DFT results

Compound & Symmetry & System & experiment & Method & Remark & Result \\
\hline
Ba$_4$Mg$_2$P$_3$Cl$_3$ & C2/m & - & - & PBEsol & - & average distance between Ba and its 9 nearest neighbours 3.411 Å \\
FeSe & P4/nmm & nanosheet, 2 layers thick & FeSe (P4/nmm): work function 5.05 eV (on the (001) face, by laser photoemission, on a cleaved crystal) & LDA & doubtful & work function 4.6 eV \\
BiAs & C2/m & (100) surface, 3.6 Å film & - & vdW-DF-cx & doubtful: so small a gap may close between the k-points & theoretical band gap 0.1 eV \\
MgTiO3 & - & (0001) film, about 9 Å thick, with Sr for the outermost Mg & - & HSE03 & - & VBM depth below vacuum 4.0 eV \\